Computed values

Formula	Symmetry	Case	Functional	Remark	Result	observed
In2Ga2SnO8	C2/m	-	SCAN0	-	calculated largest eigenvalue gap in the neighborhood of the Fermi level 4.318 eV; calculated occupied-unoccupied gap 4.318 eV	-
BaRuCoO5	C2/c	neutral O vacancy (site 1 of 3), 32-atom cell	DFT-HSE06	doubtful	calculated largest eigenvalue gap in the neighborhood of the Fermi level 1.175 eV; calculated occupied-unoccupied gap 1.175 eV; total magnetization of the cell 4 μ_B; largest local magnetic moment (spin contribution) 2.951 μ_B	-
cinnabar-type HgSe	-	Mn at the Hg position, 1-in-12 replacement	DFT-r2SCAN	-	calculated largest eigenvalue gap in the neighborhood of the Fermi level 0.784 eV; calculated occupied-unoccupied gap 0.784 eV	undoped HgSe (F-43m): band gap = 0.0 eV (zero-gap material)
Rb4In2S5	P-1	Zn at the In position (site 2 of 2), 1-in-8 replacement	DFT-HSE06	-	calculated largest eigenvalue gap in the neighborhood of the Fermi level 2.057 eV; calculated occupied-unoccupied gap 1.075 eV; total magnetization of the cell 1 μ_B; largest local magnetic moment (spin contribution) 0.420 μ_B	-
rocksalt PbTe	Fm-3m	Re at the Pb position, 6.25% Re doping	HSE03	doubtful	calculated largest eigenvalue gap in the neighborhood of the Fermi level 0.280 eV; calculated occupied-unoccupied gap 0.280 eV	undoped PbTe (NaCl type, Fm-3m): band gap = 0.29 eV (at L)
CuAu-ordered CuInS2	-	O at the S position, 1-in-16 replacement	HISS	-	calculated largest eigenvalue gap in the neighborhood of the Fermi level 1.630 eV; calculated occupied-unoccupied gap 1.630 eV	undoped CuInS2 (I-42d): band gap = 1.53 eV (bulk)
CaSnO3	R-3	Zr at the Ca position, 1-in-8 replacement	DFT-HSE06	-	calculated largest eigenvalue gap in the neighborhood of the Fermi level 2.682 eV; calculated occupied-unoccupied gap 2.257 eV	undoped CaSnO3 (R-3): band gap = 4.4 eV (powder, optical absorption)
Mo4S3Se2Te3	Pm	neutral Mo vacancy (next to 4 S and 2 Te), 24-atom supercell	GW (G0W0@r2SCAN)	-	calculated largest eigenvalue gap in the neighborhood of the Fermi level 0.415 eV; calculated occupied-unoccupied gap 0.415 eV	-
AgGeTaO5	C2/c	Na at the Ag position, 1-in-4 replacement	DFT-r2SCAN	-	calculated largest eigenvalue gap in the neighborhood of the Fermi level 2.776 eV; calculated occupied-unoccupied gap 2.776 eV	-
Hf2PtSe4Te2	-	Bi at the Te position (next to 2 Hf and 1 Pt) in a sheet, 1-in-10 replacement	DFT-HSE06	doubtful: the run may have ended in a false, metastable or unconverged electronic or spin state	calculated largest eigenvalue gap in the neighborhood of the Fermi level 0.848 eV	-
spinel ZnGa2O4	-	As at the Ga position, 1-in-8 replacement	DFT-HSE06	-	calculated largest eigenvalue gap in the neighborhood of the Fermi level 2.144 eV; calculated occupied-unoccupied gap 2.144 eV	-
SrCu2O2	I41/amd	Ir substituting for Sr, 25% Ir	DFT-HSE06	doubtful	calculated largest eigenvalue gap in the neighborhood of the Fermi level 0.869 eV	undoped SrCu2O2 (I41/amd): band gap = 3.3 eV
Cs2BaI4	C2/m	neutral Ba vacancy, 28-atom cell	DFT-PBEsol	-	calculated largest eigenvalue gap in the neighborhood of the Fermi level 2.030 eV; calculated occupied-unoccupied gap 1.125 eV	-
Al6AsP5	Cm	S at the P position (site 2 of 3), 1-in-15 replacement	DFT-PBEsol	-	calculated largest eigenvalue gap in the neighborhood of the Fermi level 1.374 eV; calculated occupied-unoccupied gap 0.000 eV	-
Ba2RuAlO6	R-3m	neutral O vacancy (site 2 of 2), 40-atom cell	DFT-r2SCAN	not the ground state	calculated largest eigenvalue gap in the neighborhood of the Fermi level 0.310 eV; calculated occupied-unoccupied gap 0.000 eV	-
Ag4Te11SI4	P1	middle pair	DD-RSH-CAM	-	calculated largest eigenvalue gap in the neighborhood of the Fermi level 1.816 eV; calculated occupied-unoccupied gap 1.816 eV	-
ScBi3S6	P21/m	neutral Bi vacancy (site 1 of 3), 40-atom supercell	DFT-PBEsol	-	calculated largest eigenvalue gap in the neighborhood of the Fermi level 0.597 eV; calculated occupied-unoccupied gap 0.000 eV	-
MgCd2ZnTe4	Pmm2	-	r2SCAN+rVV10	-	calculated largest eigenvalue gap in the neighborhood of the Fermi level 1.697 eV; calculated occupied-unoccupied gap 1.697 eV	-
Ba4As2ClI	P2/m	neutral Cl-on-As antisite (site 1 of 2), 32-atom supercell	DFT (LDA)	-	calculated largest eigenvalue gap in the neighborhood of the Fermi level 1.360 eV; calculated occupied-unoccupied gap 0.000 eV	-
MgFeF4	C2/c	O at the F position (next to 1 Fe and 2 Mg), 1-in-16 replacement	DFT-HSE06	-	calculated largest eigenvalue gap in the neighborhood of the Fermi level 1.906 eV; calculated occupied-unoccupied gap 0.907 eV; total magnetization of the cell 17 μ_B; largest local magnetic moment (spin contribution) 4.085 μ_B	-
CdGeO3 perovskite	Pnma	Ga at the Ge position, 1-in-8 replacement	DFT-r2SCAN	doubtful: the moment doesn't fit the electron count, so bands are partly filled on this k-mesh	calculated largest eigenvalue gap in the neighborhood of the Fermi level 2.056 eV; calculated occupied-unoccupied gap 0.000 eV	-
Ba2LaTaO6	C2/m	P at the O position (4-fold site), 1-in-24 replacement	DFT-HSE06	-	calculated largest eigenvalue gap in the neighborhood of the Fermi level 1.986 eV; calculated occupied-unoccupied gap 1.986 eV; total magnetization of the cell 1 μ_B; largest local magnetic moment (spin contribution) 0.310 μ_B	-
Mg2SiO4	Cmc21	Co at the Mg position (6-fold site), 12.5% Co doping	rSCAN	-	calculated largest eigenvalue gap in the neighborhood of the Fermi level 1.507 eV; calculated occupied-unoccupied gap 1.507 eV	undoped Mg2SiO4 (forsterite, Pnma): band gap = 8.7 eV (300 K, normal-incidence specular reflectance)
Y6ScGaN8	R-3m	neutral H interstitial, 48-atom cell	DFT-HSE06	-	calculated largest eigenvalue gap in the neighborhood of the Fermi level 1.254 eV; calculated occupied-unoccupied gap 0.000 eV	-
monoclinic ZrO2	-	Sb at the Zr position, 1-in-16 replacement	DFT-HSE06	-	calculated largest eigenvalue gap in the neighborhood of the Fermi level 2.400 eV; calculated occupied-unoccupied gap 1.218 eV; total magnetization of the cell 1 μ_B; largest local magnetic moment (spin contribution) 0.200 μ_B	undoped ZrO2 (P21/c): band gap = 5.5 eV
Ga3Al2BAs6	C2	Si substituting for B, 16.7% Si	DFT-HSE06	-	calculated largest eigenvalue gap in the neighborhood of the Fermi level 1.716 eV; calculated occupied-unoccupied gap 0.000 eV	-
In2GaAs3	R3	Al substituting for Ga (site 1 of 2), 1 in 4	HSE12	-	calculated largest eigenvalue gap in the neighborhood of the Fermi level 0.921 eV; calculated occupied-unoccupied gap 0.921 eV	-
Cs2TeOF4	Cmcm	-	DD-r2SCANH	-	calculated largest eigenvalue gap in the neighborhood of the Fermi level 8.979 eV; calculated occupied-unoccupied gap 8.979 eV	-
YAlGeO5	Pbam	Si at the Al position, 1-in-4 replacement	r2SCAN0	-	calculated largest eigenvalue gap in the neighborhood of the Fermi level 4.758 eV; calculated occupied-unoccupied gap 1.267 eV; total magnetization of the cell 1 μ_B; largest local magnetic moment (spin contribution) 0.085 μ_B	-
orthorhombic AgCNS	Pnnm	W substituting for Ag, 12.5% W	vdW-DF2	-	calculated largest eigenvalue gap in the neighborhood of the Fermi level 1.257 eV	AgCNS (C2/c): band gap = 3.4 eV (powder, nanostructure, diffuse reflectance)
BiTeO4	Cc	-	DFT-HSE06	-	calculated largest eigenvalue gap in the neighborhood of the Fermi level 3.795 eV; calculated occupied-unoccupied gap 3.795 eV	-
chalcopyrite ZnSiAs2	I-42d	Pt substituting for Zn, 1 in 10	DD-RSH-CAM+SOC	-	calculated largest eigenvalue gap in the neighborhood of the Fermi level 0.800 eV; calculated occupied-unoccupied gap 0.800 eV	undoped ZnSiAs2 (chalcopyrite, I-42d): band gap = 1.74 eV (300 K)